Measurements on unstrained CdS (P63mc) find a band gap of 2.4 eV (295 K). According to PBE+D3(BJ), wurtzite cadmium(II) sulfide ((0001) in-plane biaxial strain of -1.5%) has a calculated band gap E_g of 1.05 eV. At the DFT (PBE) level, Cs₂Pb₂Br₃I₃ in Pmmm shows an electron effective mass m* of 0.19 m_e. According to GFN1-xTB (tight binding), InN in P-6m2 has an energy difference ΔE with respect to the wurtzite phase of 390.1 meV per atom. According to DFT (PBEsol), WCo2 in P-3m1 has a volume of 12.4 Å³/atom. According to DFT (PBE), Ga₅AlN₆ in Cm ((001) in-plane biaxial strain of +1.5%) has a directional harmonic mean hole mass ⟨1/m_h*⟩⁻¹ of 0.440 m_e, a strain-induced change in total energy of 5.251 meV per atom and a half-trace of the in-plane stress tensor (compression negative) of 4.871 GPa. According to PET-OMat-S (machine-learned potential), ZrMoN₂ in P4/mmm has a Hill-averaged shear modulus G_H of 91.02 GPa, an isotropic Young's modulus in the Voigt–Reuss–Hill (VRH) scheme of 245.6 GPa, a C11 of 409.2 GPa, a C12 of 288.2 GPa, a C13 of 132.2 GPa and a C33 of 520.4 GPa. According to PET-OMAD-S (machine-learned potential), VHfTaC3 in P-3m1 (P-3m1 order with 0% unlike pairs) has a total energy minus that of the P3̄m1 configuration in which 33% of pairs are unlike of 17.35 meV per atom. According to r2SCAN meta-GGA, Li₂PbSn in P4/mmm (remark: doubtful: the k-mesh, or the interpolation on it, may be too coarse) has a mean density of states in a window of roughly ±0.2 eV centred on E_F of 0.379 states/eV per atom and a Fermi-surface average of v_F of 10.48 10⁵ m/s. According to PET-OMAD-S (machine-learned potential), a free-standing 2D crystal of Mg₄I₅Br₃ (under an in-plane biaxial strain of +3%) has a strain-induced change in total energy of 9.357 meV per atom and a mean in-plane stress (σ_xx + σ_yy)/2 (negative in compression) of 1.006 N/m. According to r2SCAN meta-GGA, KAlSTe in Pmm2 (under 1.5 GPa) has an a-axis lattice constant of 3.841 Å, a cell length b of 4.172 Å, a c-axis lattice parameter of 7.700 Å, a crystal density of 3.038 g/cm3, an average nearest-neighbour interatomic distance of 2.556 Å and a minimum distance from K to its nearest neighbors of 3.016 Å. At the DFT (PBEsol) level, ZnGeN₂ (zinc germanium dinitride) in R3m (under 6 GPa) shows a lowest optical phonon frequency at Γ (imaginary shown as negative) of 114.5 cm⁻¹. Measurements on Zn0.75Mg0.25S (alloy, P63mc) find a band gap of 3.95 eV (film, 300 K, optical transmission). At the HSE06@PBE level, MgZn3S4 in P-43m shows a calculated band gap E_g of 3.36 eV. According to DFT (PBE), W₃MoGe₃Si₅ in Cm has a volume of 14.3 Å³/atom. At the DFT-LDA level, GeSSe in P3m1 shows a Hill-averaged shear modulus G_H of 20.06 GPa, an isotropic Young's modulus in the Voigt–Reuss–Hill (VRH) scheme of 52.37 GPa, a C11 of 127.5 GPa, a C12 of 66.24 GPa, a C13 of 21.58 GPa and a C33 of 35.27 GPa. According to DFT (PBEsol), TiSi₃C₄ in Cm has a volume of 10.1 Å³/atom. According to DFT (PBEsol), Cd₂SeTe in R3m has a volume of 31.2 Å³/atom.